First-principles data

MACE-MPA-0 (machine-learned potential) run on CuMn4FeS8 in F-43m, cubic finished: bulk modulus B = 66 GPa
LDA run on SnGeSeTe in Pmm2 finished: bulk modulus B = 45 GPa
PET-MAD-S 1.6 (machine-learned potential) run on HfSiC2 in R3m, rhombohedral finished: bulk modulus B = 158 GPa
PET-OMAD-S (machine-learned potential) run on SnSi5Ge6 in Cm, monoclinic finished: bulk modulus B = 71 GPa
SevenNet-0+D3(BJ) (machine-learned potential) run on HfNbO4 in C2/m, monoclinic finished: bulk modulus B = 175 GPa
PET-OMat-S (machine-learned potential) run on Hg5S4Te in I-4m2 finished: bulk modulus B = 45 GPa
MACE-MPA-0 (machine-learned potential) run on InGaNSb in Pmm2, orthorhombic (remark: doubtful: it relaxed to a cell whose proportions differ from the given one's by over 8%) finished: bulk modulus B = 57 GPa
RPBE run on HfN in P6_3/mmc, hexagonal finished: bulk modulus B = 234 GPa [observed: HfN (rock salt, Fm-3m): bulk modulus = 306 GPa]
GFN1-xTB (tight binding) run on In4GaP3As2 in R3m, rhombohedral finished: bulk modulus B = 63 GPa
rev-vdW-DF2 run on rock-salt ScN in Fm-3m finished: bulk modulus B = 208 GPa [observed: bulk modulus = 221 GPa (powder, synchrotron XRD in a diamond anvil cell to 53.9 GPa)]
SevenNet-0 (machine-learned potential) run on Ca6SnPbO2 in Fm-3m finished: bulk modulus B = 49 GPa
SevenNet-0 (machine-learned potential) run on MnVBi2Br2 in Pm, monoclinic (remark: not the ground state) finished: bulk modulus B = 31 GPa